{"compound": "manganese(II) oxide", "space_group": "Cmc21", "method": "PBEsol+SOC", "largest single-site spin moment (m_max) [μB]": 4.006, "maximum absolute m_orb over all atomic sites [μB]": 0.001, "experiment": "MnO (Fm-3m): ordered moment 4.8 μB (for Mn)"}
{"compound": "MoCs2OF5", "space_group": "I4mm", "system": "(001) plane strained biaxially by -3.6%", "method": "DFT (PBEsol)", "largest single-site spin moment (m_max) [μB]": 0.505, "E_strain [meV atom⁻¹]": 4.122, "average in-plane normal stress (+ tensile, − compressive) [GPa]": -0.911}
{"compound": "ZnFeLa2O6", "space_group": "R-3", "system": "under 15 GPa", "method": "HSE06 hybrid DFT", "largest single-site spin moment (m_max) [μB]": 1.829}
{"compound": "MoF3", "space_group": "R-3c", "method": "HSE06 hybrid DFT", "remark": "not the ground state", "largest single-site spin moment (m_max) [μB]": 2.030, "experiment": "ordered moment 3 μB (distorted ReO3 type, for Mo)"}
{"compound": "InSnCrF6", "space_group": "P3", "method": "LDA+U+SOC", "largest single-site spin moment (m_max) [μB]": 2.951, "maximum absolute m_orb over all atomic sites [μB]": 0.048}
{"compound": "beta-TiBr3", "space_group": "P63/mcm", "system": "at 1 GPa", "method": "DFT-LDA", "largest single-site spin moment (m_max) [μB]": 0.000}
{"compound": "Ba2SrMn2O8", "space_group": "R-3m", "system": "-1.5% biaxial strain in the (0001) plane", "method": "DFT (PBEsol)", "largest single-site spin moment (m_max) [μB]": 1.435, "E_strain [meV atom⁻¹]": 2.746, "average in-plane normal stress (+ tensile, − compressive) [GPa]": -2.040}
{"compound": "YFeB2O6", "space_group": "R-3", "method": "HISS", "remark": "not the ground state", "largest single-site spin moment (m_max) [μB]": 4.304}
{"compound": "MnCaBr4Cl2", "space_group": "C2", "method": "TASK", "largest single-site spin moment (m_max) [μB]": 3.542}
{"compound": "CaMnSi2O6", "space_group": "R-3", "system": "-3% uniaxial strain along [11-20]", "method": "r2SCAN meta-GGA", "largest single-site spin moment (m_max) [μB]": 4.407, "E_strain [meV atom⁻¹]": 4.122, "stress along the uniaxial loading direction (positive for tension) [GPa]": -3.412}
{"compound": "Cu7Ti", "space_group": "Fm-3m", "system": "at the lattice parameters of TiIr7", "method": "optB86b-vdW", "remark": "doubtful", "largest single-site spin moment (m_max) [μB]": 0.585}
{"compound": "PdErSb", "space_group": "F-43m", "method": "vdW-DF-cx+U", "largest single-site spin moment (m_max) [μB]": 2.984}
{"compound": "MnPbBr2I2", "space_group": "C2/m", "system": "at the lattice parameters of PbCdBr2I2", "method": "LDA+U", "largest single-site spin moment (m_max) [μB]": 4.543}
{"compound": "MnAuCsTe2", "space_group": "Cmme", "method": "PBEsol+U+SOC", "remark": "not the ground state", "largest single-site spin moment (m_max) [μB]": 4.546, "maximum absolute m_orb over all atomic sites [μB]": 0.011}
{"compound": "rhombohedral bismuth ferrite", "space_group": "R3c", "system": "(10-10) plane strained biaxially by -2%", "method": "DFT-LDA", "largest single-site spin moment (m_max) [μB]": 3.815, "experiment": "BiFeO3 (R3c): ordered moment 3.9 μB (for Fe, give or take 0.2, including the spin that spreads onto neighbouring oxygen, at 5 K, by inelastic neutron scattering, on a single crystal)"}
{"compound": "ScSbNi2O6", "space_group": "R3", "system": "biaxially strained by -1.5% in the (11-20) plane, cell otherwise fixed", "method": "r²SCANh", "remark": "not the ground state", "largest single-site spin moment (m_max) [μB]": 1.706, "experiment": "unstrained ScSbNi2O6 (R3): ordered moment 1.72 μB (for Ni, 4 K, neutron powder diffraction)"}